DFT results

- orthorhombic B2PAs (Pmc21, #26): PBEsol lowest zone-centre optic mode frequency (negative when imaginary) 137.6 cm^-1
- TaMnCoAl (F-43m): GW (G0W0 from HSE06) calculated smallest direct gap 0.794 eV
- ScInN2 (P4/nmm): HSE06 electron band mass 0.35 m_e
- cubic MnCo2Sn (Fm-3m, #225), under +1.12% shear between [110] and [001]: PBEsol lowest zone-centre optic mode frequency (negative when imaginary) 205.9 cm^-1
- tetragonal V2Ga (I4/mmm, #139): LDA DOS near E_F (about ±0.2 eV) 0.881 states/eV per atom, average Fermi velocity 2.723 10⁵ m/s
- C15 TaV2 (Fd-3m): PBEsol volume per atom 15 Å^3/atom; vs experimental value: volume = 15.29 Å³/atom (diffraction)
- cubic ScRuNiAl (F-43m, #216): r2SCAN lowest zone-centre optic mode frequency (negative when imaginary) 199.2 cm^-1
- tetragonal CdSnAs2 (P-4m2, #115): PET-OMAD-S (machine-learned potential) lattice thermal conductivity at 300 K, averaged over x, y and z 9.862 W/m·K, lattice contribution to the thermal conductivity normal to the c axis at 300 K 10.13 W/m·K, phonon thermal conductivity along the c-axis at 300 K 9.317 W/m·K, directionally averaged lattice thermal conductivity at 300 K without isotope scattering 10.16 W/m·K; vs experimental value: CdSnAs2 (chalcopyrite, I-42d): thermal conductivity = 4 W/(m K) (300 K)
- rhombohedral Hg7S6Se (R3m, #160): PBEsol (remark: doubtful; metallic, and in good metals electrons carry most of the heat; the lattice part leaves out scattering by electrons, so may be too high) phonon thermal conductivity along the c-axis at 300 K 1.096 W/m·K
- TiTa2Al4 (I4/mmm): MS-B86bl calculated band gap E_g 0.0 eV
- SnSi2P3 (P1): HSE06+D3(BJ) calculated band gap E_g 0.8 eV
- trigonal KIrS2 (P-3m1, #164): HSE06 calculated band gap E_g 2.4 eV